{"formula": "SrSnSe2", "sg": "No. 166", "xc": "DFT-PBEsol", "remark": "doubtful: it includes the strain energy of another functional's geometry", "energy of formation [eV per atom]": -1.19}
{"formula": "In5GaTe4Se2", "case": "sheet", "xc": "LAK", "remark": "doubtful: it includes the strain energy of another functional's geometry", "energy of formation [eV per atom]": -0.52}
{"formula": "PbCdSnTe3", "sg": "No. 8", "xc": "PET-OMat-S (machine-learned potential)", "energy of formation [eV per atom]": -0.33}
{"formula": "Hf3ZrN4", "sg": "No. 221", "xc": "DFT-r2SCAN", "energy of formation [eV per atom]": -1.99}
{"formula": "Pt2SSe2Te", "sg": "P3m1", "case": "sheet, 1 layer", "xc": "DFT (LDA)", "remark": "doubtful: it includes the strain energy of another functional's geometry", "energy of formation [eV per atom]": -0.25}
{"formula": "Ba2SrPbO", "sg": "P4/mmm", "xc": "DFT-PBEsol", "energy of formation [eV per atom]": -1.44}
{"formula": "Al4P3As", "sg": "No. 160", "xc": "DFT-PBEsol", "energy of formation [eV per atom]": -0.53}
{"formula": "As2Te3", "sg": "C2/m", "xc": "PBE+D3(BJ)", "energy of formation [eV per atom]": -0.01, "measured": "formation enthalpy = -9 kcal/mol (298 K)"}
{"formula": "SnSiGe2O8", "sg": "No. 5", "xc": "r2SCAN+D3(BJ)", "remark": "doubtful: it includes the strain energy of another functional's geometry", "energy of formation [eV per atom]": -2.00}
{"formula": "Ge4O2SeTe", "sg": "Pm", "xc": "r2SCAN+rVV10", "energy of formation [eV per atom]": -0.52}
{"formula": "MnNi3Al4", "sg": "No. 123", "xc": "DFT-PBEsol", "energy of formation [eV per atom]": -0.57}
{"formula": "TiCu", "sg": "No. 187", "xc": "DFT-PBEsol", "remark": "doubtful: it includes the strain energy of another functional's geometry", "energy of formation [eV per atom]": 0.11, "measured": "TiCu (P4/nmm): formation enthalpy = -19.2 kJ/mol (powder, high-temperature calorimetry)"}
{"formula": "LaBiScAlO6", "sg": "I-4", "xc": "DFT-PBE", "remark": "doubtful: it includes the strain energy of another functional's geometry", "energy of formation [eV per atom]": -2.68}
{"formula": "InVO4", "sg": "I41/a", "xc": "r2SCAN+rVV10", "remark": "doubtful: it includes the strain energy of another functional's geometry", "energy of formation [eV per atom]": -2.30}
{"formula": "IrGa3", "sg": "No. 136", "xc": "revPBE", "energy of formation [eV per atom]": -0.32, "measured": "formation enthalpy = -165 kJ/mol (298 K, direct synthesis calorimetry)"}
{"formula": "PbGeSi4C4Sn2", "sg": "No. 8", "xc": "MS2", "remark": "doubtful: it includes the strain energy of another functional's geometry", "energy of formation [eV per atom]": 0.47}